When KNbO3 (Pm-3m) (-0.8% uniaxial strain along [111]) is calculated with DFT-PBE, the atomic volume is 12.9 Å3/atom. As measured, unstrained KNbO3 (P4mm) has a volume of 12.98 Å³/atom (diffraction). We ran DFT (r2SCAN) on In5GaAl2N8 (Cm) (-3.6% biaxial strain in the (001) plane) and found that its atomic volume is 13.0 Å3/atom. When InAl2GaO6 (R3) is calculated with DFT (r2SCAN), the atomic volume is 9.8 Å3/atom. We ran PBE+D3(BJ) on AlB7N8 (Cm) (at 1 GPa) and found that its atomic volume is 9.2 Å3/atom. We ran PET-OMAD-S (machine-learned potential) on monoclinic As1 O10 P1 Sb2 (No. 5) and found that its atomic volume is 13.1 Å3/atom. We ran MACE-MPA-0 (machine-learned potential) on trigonal Cu2 Mg1 O4 Si1 (No. 164) (at 4 GPa) and found that its atomic volume is 10.6 Å3/atom. When monoclinic As1 P3 (No. 8) is calculated with optB88-vdW, the atomic volume is 21.4 Å3/atom. When rhombohedral Ba1 Hf1 N2 (No. 160) is calculated with MACE-MPA-0 (machine-learned potential), the atomic volume is 20.2 Å3/atom. When rhombohedral Se6 Sn2 Ti1 (No. 148) is calculated with vdW-DF2, the atomic volume is 28.6 Å3/atom. When monoclinic scandium aluminate (No. 12) (-0.75% biaxial strain in the (001) plane) is calculated with PET-OMAD-S (machine-learned potential), the atomic volume is 10.2 Å3/atom. As measured, unstrained ScAlO3 (Pnma) has a volume of 9.30 Å³/atom (283 K, diffraction). When monoclinic HZO (No. 7) (+1% uniaxial strain along [100]) is calculated with DFT (r2SCAN), the atomic volume is 11.7 Å3/atom. When Pb2ZrSnO6 (P4/mmm) is calculated with MACE-MPA-0 (machine-learned potential), the atomic volume is 14.4 Å3/atom. We ran PBE+D3 on In4P2AsSb (R3m) (-0.8% biaxial strain in the (0001) plane) and found that its atomic volume is 28.9 Å3/atom. When antifluorite sodium oxide is calculated with DFT (LDA), the atomic volume is 13.3 Å3/atom. In the lab, Na2O (Fm-3m) shows a volume of 14.25 Å³/atom (diffraction). We ran DFT-PBEsol on B1 strontium oxide (-2% uniaxial strain along [001]) and found that its atomic volume is 16.7 Å3/atom. As measured, unstrained SrO (Fm-3m) has a volume of 17.01 Å³/atom (diffraction). We ran DFT-PBEsol on trigonal Ge3 Si2 Sn3 (No. 156) (-0.5% biaxial strain in the (11-20) plane) and found that its atomic volume is 26.0 Å3/atom.